Simulation summary

crystal; space group; method; remark; atomic volume [Å^3/atom]; lab value
In₄Al₂P₃As₃; #8; TPSS; -; 25.6; -
Ge₃Si₅; #6; r²SCAN; -; 21.1; -
BiF₅; #87; PBE+D3(BJ); -; 15.6; volume = 15.26 Å³/atom (diffraction)
α-Ca; -; vdW-DF-cx; -; 39.9; volume = 43.63 Å³/atom (299 K, diffraction)
3R-NbSe₂; -; PBE+D3(BJ); -; 20.9; volume = 21.62 Å³/atom (diffraction)
YCN; #12; SevenNet-l3i5 (machine-learned potential); -; 14.0; -
θ-Al₂Cu; #140; GGA-PBE; -; 14.9; volume = 14.96 Å³/atom (diffraction)
HfSnTe₃S; #6; r2SCAN+D3(BJ); -; 30.6; -
Ge₂SiN₄; #11; PET-MAD-S 1.6 (machine-learned potential); -; 11.6; -
NiPt; #166; MACE-MPA-0 (machine-learned potential); -; 13.6; -
Mg₂CdSnZn₄O₈; #1; PBE+D3; -; 13.5; -
InGaN₂; #160; GFN1-xTB (tight binding); -; 14.9; -
Au; I4/mmm; MACE-MPA-0 (machine-learned potential); -; 18.2; Au (Fm-3m): volume = 16.96 Å³/atom (diffraction)
In₃GaSb₄; #215; r²SCAN; -; 33.5; -
AlYO3; P3m1; MACE-MPA-0+D3(BJ) (machine-learned potential); doubtful: it relaxed to a cell whose proportions differ from the given one's by over 8%; 12.6; AlYO3 (P63/mmc): volume = 12.34 Å³/atom (diffraction)
Cd5S4Se; Imm2; PET-MAD-S 1.6 (machine-learned potential); -; 26.0; -